Calculations on Sn3PbSi2 (space group #44) (under biaxial strain of +1.2% in the (100) plane) with BEEF-vdW yield a volume of 33 Å³ per atom.
Calculations on Zn2Sc3InO8 (space group #166) with MACE-MPA-0 (machine-learned potential) yield a shear modulus (Hill average) of 64.07 GPa, a Young's modulus (Hill average) of 168.2 GPa, an elastic constant C11 of 251.6 GPa, an elastic constant C12 of 109.5 GPa, an elastic constant C13 of 95.05 GPa and an elastic constant C33 of 243.9 GPa.
Calculations on Sr3Sc2Cu2O5Se2 (space group #139) with DFT (PBEsol) yield an elastic Debye temperature of 342.1 K.
Calculations on Hf3TaNi2 (space group #42) with DFT (PBEsol) yield a longitudinal speed of sound in a polycrystal of 3.940 km/s, a transverse speed of sound in a polycrystal of 1.676 km/s and an elastic Debye temperature of 221.0 K.
Calculations on ScCu2Ga4 (space group #166) with DFT (PBEsol) yield a bulk modulus of 100 GPa.
With B1WC, we obtain for magnesium cyanamide (MgCN2) (space group #194) (under +0.75% shear between [1-100] and [11-20]) a computed band gap of 4.9 eV.
With DFT (PBEsol), we obtain for B2 LaCd a volume of 29 Å³ per atom. Experimentally, it has a volume of 29.89 Å³/atom (diffraction).
With r2SCAN meta-GGA, we obtain for ZnAlAsSe (space group R3m) (-1.5% biaxial strain in the (0001) plane) a lattice constant a of 3.949 Å, a lattice constant c of 19.78 Å, a density of 4.591 g/cm³, a mean distance to the nearest neighbour of 2.422 Å, a shortest distance from Zn to its first shell of neighbours of 2.417 Å and a longest distance from Zn to its first shell of neighbours of 2.465 Å.
Calculations on ordered Hf1.5Ti0.5Pd (space group #99) (under biaxial strain of -2.4% in the (001) plane) with DFT (PBEsol) yield a lowest optical phonon at the zone centre (negative if imaginary) of 65.80 cm⁻¹.
With MACE-MPA-0 (machine-learned potential), we obtain for SrPbCdO2ICl (space group #8) (remark: without LO-TO splitting) a highest zone-center phonon frequency of 467 cm⁻¹.
With PET-MAD-S 1.6 (machine-learned potential), we obtain for In2GeS (space group #166) a volume of 22 Å³ per atom.
With r2SCAN meta-GGA, we obtain for LaLuCu2O2Te2 (space group #99) a formation energy of -2.0 eV per atom.